First-principles data

linear response in PBEsol run on RuSn2 in Fm-3m finished: electron-phonon coupling constant λ = 1.19
linear response in PBEsol run on Ga5NiSc in P4/mmm, No. 123 finished: electron-phonon coupling constant λ = 0.39
linear response in PBEsol run on BNSc3 in P3m1, No. 156 finished: electron-phonon coupling constant λ = 0.58
linear response in PBEsol run on AlLa3 in Pm-3m, No. 221 finished: electron-phonon coupling constant λ = 1.64 [measured: electron–phonon coupling constant 0.88 (single crystal, by McMillan's formula, McMillan equation)]
linear response in PBEsol run on Ca2Ge2Sn in P4/mbm, No. 127 finished: electron-phonon coupling constant λ = 0.49
linear response in PBEsol run on AlGeNa in P4/nmm, No. 129 finished: electron-phonon coupling constant λ = 0.39
linear response in PBEsol run on cubic Laves phase LuAl2 in Fd-3m finished: electron-phonon coupling constant λ = 0.37
linear response in PBEsol run on ScSi2Zr in Amm2, No. 38 finished: electron-phonon coupling constant λ = 0.19
linear response in PBEsol run on BaHg2K in Fm-3m, No. 225 finished: electron-phonon coupling constant λ = 0.84
linear response in PBEsol run on Pt5Sr in P6/mmm, No. 191 finished: electron-phonon coupling constant λ = 0.29
linear response in PBEsol run on Ca2Si3Zn in Imm2, No. 44 finished: electron-phonon coupling constant λ = 0.42
linear response in PBEsol run on RhTe2 in Pnnm, No. 58 finished: electron-phonon coupling constant λ = 0.68
linear response in PBEsol run on BaAg2 in Imma finished: electron-phonon coupling constant λ = 0.20
linear response in PBEsol run on PtTeTi6 in Pm-3, No. 200 finished: electron-phonon coupling constant λ = 0.35
linear response in PBEsol run on AgLaSi in P-6m2, No. 187 finished: electron-phonon coupling constant λ = 0.50
linear response in PBEsol run on P2Ru2Th in I4/mmm, No. 139 finished: electron-phonon coupling constant λ = 0.40
linear response in PBEsol run on GaNSr in P4/nmm, No. 129 finished: electron-phonon coupling constant λ = 0.35
linear response in PBEsol run on SrCd2 in P63/mmc finished: electron-phonon coupling constant λ = 0.39
linear response in PBEsol run on CaPd3 in Pm-3m, No. 221 finished: electron-phonon coupling constant λ = 0.23
linear response in PBEsol run on Hf6CoBi2 in P-62m finished: electron-phonon coupling constant λ = 0.45
linear response in PBEsol run on YbZr3Ag2 in P4/mmm finished: electron-phonon coupling constant λ = 0.61
linear response in PBEsol run on AcNi in P6_3/mmc, No. 194 finished: electron-phonon coupling constant λ = 0.49
linear response in PBEsol run on AgB4Li2Mo in P-6m2, No. 187 finished: electron-phonon coupling constant λ = 0.41
linear response in PBEsol run on AlAuSr in P2_13, No. 198 finished: electron-phonon coupling constant λ = 0.22
linear response in PBEsol run on Al2Pt5Y in I4/mmm, No. 139 finished: electron-phonon coupling constant λ = 0.15
linear response in PBEsol run on AlZr3 in Pm-3m, No. 221 finished: electron-phonon coupling constant λ = 0.41
linear response in PBEsol run on Li2CuGe in F-43m finished: electron-phonon coupling constant λ = 0.33
linear response in PBEsol run on B2MoW in Amm2, No. 38 finished: electron-phonon coupling constant λ = 0.61
linear response in PBEsol run on LaRhBi in F-43m finished: electron-phonon coupling constant λ = 2.09
linear response in PBEsol run on GaGe3Ir2 in P-4m2, No. 115 finished: electron-phonon coupling constant λ = 1.63
linear response in PBEsol run on trigonal BaSi2 in P-3m1, No. 164 finished: electron-phonon coupling constant λ = 0.40
linear response in PBEsol run on Mo3Ti4Zn in Im-3m, No. 229 finished: electron-phonon coupling constant λ = 1.02